compound; space group; case; theory; cell volume per atom [Å³ per atom]; expt.
LaCoGa2Bi; P4/mmm; -; r2SCAN; 22.7; -
titanium disulfide (TiS2); R-3m; -; r²SCAN+rVV10; 19.5; TiS2 (C2/m): volume = 39.12 Å³/atom (diffraction)
VHfSe4; P-3m1; superlattice with a 2 + 2 repeat; rev-vdW-DF2; 22.3; -
A15 Nb3Sb; -; -; MS-B86bl; 18.2; volume = 18.24 Å³/atom (diffraction)
MnCr; P4/nmm; 2 + 2 superlattice; MACE-MPA-0 (machine-learned potential); 11.7; -
HfTiZnN; P2/m; 1 + 1 superlattice; r2SCAN; 14.3; -
HfW2N; P4/nmm; -; MACE-MPA-0 (machine-learned potential); 13.9; -
aluminum monoselenide (AlSe); Fm-3m; -; MS-B86bl; 20.1; -
HfMn2As2; I4/mmm; -; PET-OMat-S (machine-learned potential); 15.0; -
Au2YLaO4; P-6m2; superlattice with a 2 + 2 repeat; r2SCAN; 18.0; -
Mg4Y6AlZn; P2/m; 1 + 1 superlattice; r2SCAN; 25.9; -
CrTi2; I4/mmm; -; PBEsol; 14.5; -
Ge3SSeTe; Imm2; -; PET-OMat-S (machine-learned potential); 24.5; -
SiGeO4; I-4; superlattice with a 3 + 3 repeat; PBEsol; 15.5; -
strontium carbide (SrC2); C2/m; -; HSE06; 19.4; SrC2 (I4/mmm): volume = 19.09 Å³/atom (diffraction)
AgMgP; P4/nmm; -; PET-OMAD-S (machine-learned potential); 17.3; -
HZO (HfZrO4); P21; superlattice with a 2 + 2 repeat; HSE06; 11.2; -
CsLaS2; R-3m; -; r2SCAN; 32.9; -
NbTiC; P3m1; superlattice with a 1 + 1 repeat; r2SCAN; 13.5; -
V10PtRh; Pmma; 2 + 2 superlattice; r2SCAN; 13.3; -
BiSbNb2O8; Cm; superlattice with a 1 + 1 repeat; LDA; 13.2; -
SnTiZr2S2Se6; Cm; superlattice with a 2 + 2 repeat; HSE06+D3(BJ); 22.8; -
PbSiGe6C2; Imm2; superlattice with a 1 + 1 repeat; PBEsol; 17.7; -
RhIrSi2; Pmn21; superlattice with a 2 + 2 repeat; PBEsol; 13.7; -